DFT (PBEsol) predicts that scheelite-type SrMoO4 [I41/a] (at 4 GPa) has a mean atomic volume of 13.7 A^3/atom. Measurements on SrMoO4 (I41/a) at ambient pressure find a volume of 14.59 Å³/atom (diffraction). PET-OMat-S (machine-learned potential) gives AlInV4C2 [P-6m2] a stiffness matrix element C44 of 120.9 GPa, a νH of 0.205, a polycrystalline longitudinal elastic wave velocity vl of 7.052 km/s, an isotropic aggregate VS of 4.297 km/s and a θD^el of 604.7 K. hybrid DFT (HSE06) gives K4Ca4AsP3 [I4mm] a lattice parameter a of 10.09 angstrom, a b of 10.09 angstrom, a unit-cell edge length c of 15.09 angstrom, a density ρ of 2.094 g cm⁻³ and an average nearest-neighbor distance of 3.010 angstrom. HSE03 predicts that Ti6CoPt [I4/mmm] has a calculated band-gap energy of 0.00 eV. HISS predicts that Au3CoCa2 [C2/m] has a calculated band-gap energy of 0.00 eV. DFT (r2SCAN) gives AlIn3N3As [Pm] (+2.4% isotropic strain within the (100) plane) a lattice parameter a of 5.785 angstrom, a b of 3.757 angstrom, a unit-cell edge length c of 6.430 angstrom, a density ρ of 5.805 g cm⁻³, an average nearest-neighbor distance of 2.111 angstrom and a shortest As–neighbor distance in the first coordination shell of 2.413 angstrom. DFT (PBEsol) predicts that Ni3Pd3Fe2 [Pmmm] (-1% isotropic strain within the (001) plane) has an E(ε) − E(0) of 2.191 meV/atom and an average of the two in-plane principal stresses (tension taken as positive) of -2.690 GPa. SOGGA predicts that WMnSe4 [C2/m] has a N(E) within ~0.2 eV of EF of 0.634 states/eV per atom, a spin polarisation in the vicinity of the Fermi level of 0.46 % and a maximum local spin moment of 2.589 μ_B. r2SCAN+rVV10 predicts that AuNCO [Cmcm] has an E_form of 0.39 eV per atom. PET-OMat-S (machine-learned potential) gives Ga2Al5As2Sb5 [R3m] (remark: without LO-TO splitting) an ω_max(Γ) of 349 cm-1. hybrid DFT (HSE06) gives NaAgBaFeV2O8 [P3m1] (-1% biaxial strain in the (0001) plane) a mean atomic volume of 13.0 A^3/atom. DFT (r2SCAN) gives Sn4PbSe5 [C2/m] a shortest Pb–neighbor distance in the first coordination shell of 3.068 angstrom and a longest Pb bond length in the first coordination shell of 3.072 angstrom. rev-vdW-DF2 gives SnAg2Cl6 [R-3] (-3% isotropic strain within the (0001) plane) an E(ε) − E(0) of 9.087 meV/atom and an average of the two in-plane principal stresses (tension taken as positive) of -1.926 GPa. PET-OMAD-S (machine-learned potential) gives Ti5ZnGa2 [I4/mmm] an E_form of -0.32 eV per atom. DFT (r2SCAN) predicts that RhNiF6 [P-3] has a mean atomic volume of 11.3 A^3/atom. DFT (r2SCAN) gives Cr2P2O7 [P21/c] a density ρ of 3.633 g cm⁻³, an average nearest-neighbor distance of 1.610 angstrom, a lattice parameter a of 4.566 angstrom, a b of 10.26 angstrom, a unit-cell edge length c of 5.555 angstrom and a cell angle beta (conventional cell) of 102.4 deg. hybrid DFT (HSE06) predicts that BiAu5 [P2/m] (remark: doubtful: it relaxed to a cell whose proportions differ from the given one's by over 8%; without LO-TO splitting) has an ω_max(Γ) of 112 cm-1. mBEEF gives HfMnIr2Co2Ga2 [P-4m2] a N(E) within ~0.2 eV of EF of 0.212 states/eV per atom, a spin polarisation in the vicinity of the Fermi level of 55.14 % and a maximum local spin moment of 3.292 μ_B. HISS+SOC gives CaCd2SSe2 [Imm2] a calculated band-gap energy of 2.53 eV. DFT (PBEsol) predicts that GaZn3Sr [I4mm] (-0.75% isotropic strain within the (110) plane) has a mean atomic volume of 19.4 A^3/atom. DFT (PBEsol) predicts that OsU2C2 [I4/mmm] has a mean atomic volume of 14.4 A^3/atom. AM05 predicts that In2Al2BaO7 [P63/m] (pressurized to 4.5 GPa) has a CBM effective mass of 0.37 mₑ. PET-OMat-S (machine-learned potential) gives Al2CoRh [Pm-3m] an isotropic aggregate VS of 3.622 km/s and a θD^el of 516.4 K. hybrid DFT (HSE06) predicts that Zr3In2Ga [P4/mmm] (-0.75% uniaxial strain along [100]) has a calculated band-gap energy of 0.00 eV.